First-principles data

formula; symmetry; case; functional; volume [Å³ per atom]; measured
ZnSiN2; P3m1, #156; under an applied pressure of 6 GPa; r²SCAN; 10.2; -
Ni2BiPTe2; Pm; -; r2SCAN+rVV10; 21.5; -
wurtzite BeS; -; (0001) biaxial strain, ε = +1%; r²SCAN; 14.7; -
ZnPt3V2; P4/mmm, #123; -; LDA; 13.5; -
Ag2BeGeO4; I-4, #82; -; vdW-DF3-opt2; 11.9; -
Ga3InAs2Sb2; R3m, #160; -; optB88-vdW; 28.2; -
Nb2Pb3O8; R-3m, #166; -; HSE; 16.3; -
MoN; P63/mmc, #194; (11-20) biaxial strain, ε = +2.4%; MS-PBEl; 10.4; unstrained MoN (P63mc): volume = 10.01 Å³/atom (diffraction)
Pb3La4GeO4; I4mm, #107; -; r²SCAN; 23.5; -
Zn3Hg4CdS8; R3m, #160; -; PET-OMat-S (machine-learned potential); 24.2; -
Mg2La2Au2Si3Ge; C2; -; HSE; 20.2; -
LuIr; P63/mmc; +2.4% uniaxial strain along [0001]; r²SCAN; 21.5; unstrained LuIr (Pm-3m): volume = 18.46 Å³/atom (diffraction)